DFT results

Formula & Space group & System & experimental value & Method & Remark & Result \\
\hline
Mn₂Ti & I4/mmm, no. 139 & - & - & DFT (PBEsol) & without LO-TO splitting & highest phonon wavenumber at q = 0 (without LO–TO splitting) 327 cm^-1 \\
Cu6MgAl & Fm-3m & on the lattice of Pt6MgAl & - & hybrid DFT (HSE06) & - & min. optical phonon freq. at Γ (imag. as negative) 66.77 cm^-1 \\
CGe₂Si₅ & I-42m, no. 121 & - & - & hybrid DFT (HSE06) & - & mean atomic volume 18 Å3/atom \\
Ti2Ir2RhPt3 & Fmmm & - & - & PET-MAD-S 1.6 (machine-learned potential) & - & VRH shear modulus G 154.7 GPa; polycrystalline Young's modulus (Hill) 382.7 GPa; highest zone-center phonon frequency of the computed cell 231.5 cm^-1; ΔE_mix vs. P4/mmm TiIrPt₂ and P4/mmm TiIrRh₂ -18.64 meV/atom; Poisson's ratio (Voigt–Reuss–Hill average) 0.237; aggregate compressional wave velocity VP 5.187 km s⁻¹ \\
Ag3SbTe4 & I-42m & - & - & optB88-vdW & - & mean atomic volume 34 Å3/atom \\
Zr₂HfO & Cmmm, no. 65 & - & - & DFT (PBEsol) & - & min. optical phonon freq. at Γ (imag. as negative) 131.4 cm^-1; dimensionless electron–phonon coupling λel-ph 0.298; conduction-electron mean free path at 300 K 7.687 nm \\
rutile (TiO₂) & - & at 2.5 GPa & TiO2 (rutile, P42/mnm) at ambient pressure: smallest direct gap 3.2 eV & DFT (r2SCAN) & - & calculated minimum direct band gap 2.231 eV \\
Sn₂Pd & Fm-3m, no. 225 & - & - & DFT (PBEsol) & - & DOS near EF (about ±0.2 eV) 0.388 states/eV per atom; average electron speed at the Fermi level 9.612 10⁵ m/s; VRH shear modulus G 22.77 GPa; polycrystalline Young's modulus (Hill) 63.19 GPa; single-crystal elastic constant C11 127.9 GPa; single-crystal elastic constant C12 76.86 GPa \\
TaP & I4₁md, no. 109 & +0.8% biaxial strain in the (001) plane & - & DFT (r2SCAN) & - & E(ε) − E(0) 2.472 meV/atom; average of the two in-plane principal stresses (tension taken as positive) 3.209 GPa \\
ZrPtCu2 & P4/mmm & - & - & BLYP & doubtful & average electron speed at the Fermi level 2.644 10⁵ m/s \\
FrK4Br5 & Immm & +3.6% uniaxial strain along [010] & - & DFT (PBEsol) & - & min. optical phonon freq. at Γ (imag. as negative) 23.71 cm^-1; average high-frequency dielectric constant 2.616; long-wavelength refractive index n∞ averaged over polarisation directions 1.617 \\
Hf2Sn & Cmmm & +2% biaxial strain in the (100) plane, other dimensions held & - & DFT (r2SCAN) & - & DOS near EF (about ±0.2 eV) 0.664 states/eV per atom; E(ε) − E(0) 12.59 meV/atom; average of the two in-plane principal stresses (tension taken as positive) 4.458 GPa \\
NaScTe₂ & R3m, no. 160 & - & NaScTe2 (R-3m): band gap 1.2 eV (powder, optical absorption) & hybrid DFT (HSE06) & - & calculated band gap 1.6 eV \\
AlSeH & P1, no. 1 & on the lattice of GaSeH & - & HISS & - & calculated minimum direct band gap 3.678 eV \\
Hf3W3Ge2Si & P-62m & on the lattice of Ti3W3Ge2Si & - & rMS-RPBEl & - & DOS near EF (about ±0.2 eV) 0.815 states/eV per atom \\
Mg₂BaP₂O₈ & P-3, no. 147 & - & - & DFT (r2SCAN) & without LO-TO splitting & highest phonon wavenumber at q = 0 (without LO–TO splitting) 1187 cm^-1 \\
InAl₃AsBi₃ & Amm2, no. 38 & on the lattice of InAl3AsSb3 & - & DFT (r2SCAN) & without LO-TO splitting & highest phonon wavenumber at q = 0 (without LO–TO splitting) 349 cm^-1 \\
SiGe7 & P-4m2 & at 8 GPa & - & DFT (r2SCAN) & without LO-TO splitting & highest phonon wavenumber at q = 0 (without LO–TO splitting) 435 cm^-1 \\
Zn₄SSe₂Te & P4/mmm, no. 123 & - & - & hybrid DFT (HSE06) & doubtful: it includes the strain energy of another functional's geometry & E_f -0.5 eV atom⁻¹ \\
AgYBaS₂Te & Cmcm, no. 63 & - & - & DFT (PBEsol) & - & conduction-band effective mass 0.72 mₑ \\
ZrPd2Cu & I4/mmm & - & - & MACE-MPA-0 (machine-learned potential) & - & mean atomic volume 16 Å3/atom \\
CdRb₂F₂I₂ & I4/mmm, no. 139 & - & - & hybrid DFT (HSE06) & - & single-crystal elastic constant C13 3.13 GPa; single-crystal elastic constant C33 10.45 GPa; single-crystal elastic constant C44 3.22 GPa; Poisson's ratio (Voigt–Reuss–Hill average) 0.251; aggregate compressional wave velocity VP 2.197 km s⁻¹; polycrystalline shear wave velocity 1.266 km s⁻¹ \\
Mg5CdS6 & C2/m & - & - & SCAN+rVV10 & doubtful: it includes the strain energy of another functional's geometry & E_f -1.6 eV atom⁻¹ \\
Y6C2NO3 & C2/m & - & - & DFT (PBEsol) & - & mean atomic volume 15 Å3/atom \\
PdRhTi₄ & P4/mmm, no. 123 & -2% biaxial strain in the (001) plane & - & SCAN & - & calculated band gap 0.0 eV \\
Ga₂CuAuSe₄ & I-4, no. 82 & - & - & PBEsol+D3(BJ) & - & E_f -0.3 eV atom⁻¹ \\
Cu₂SrSiS₃Se & P1, no. 1 & - & - & r²SCAN+D4 & - & average high-frequency dielectric constant 5.982; long-wavelength refractive index n∞ averaged over polarisation directions 2.446 \\
Ba₂GeO₄ & I4/mmm, no. 139 & - & - & HISS & - & mean atomic volume 15 Å3/atom \\
Ti4Pt & R-3m & - & - & PET-MAD-S 1.6 (machine-learned potential) & - & E_f -0.5 eV atom⁻¹ \\
Zn₃RuY₄ & P4/mmm, no. 123 & - & - & r²SCAN+rVV10 & - & mean atomic volume 22 Å3/atom \\
Cu₃Pt₂ & R-3m, no. 166 & -1.2% biaxial strain in the (0001) plane & - & hybrid DFT (HSE06) & - & DOS near EF (about ±0.2 eV) 0.268 states/eV per atom; E(ε) − E(0) 5.375 meV/atom; average of the two in-plane principal stresses (tension taken as positive) -5.538 GPa \\
Sb2S2Se & R-3m & -0.75% biaxial strain in the (0001) plane & - & PET-MAD-S 1.6+D3(BJ) (machine-learned potential) & - & E(ε) − E(0) 0.664 meV/atom; average of the two in-plane principal stresses (tension taken as positive) -0.573 GPa \\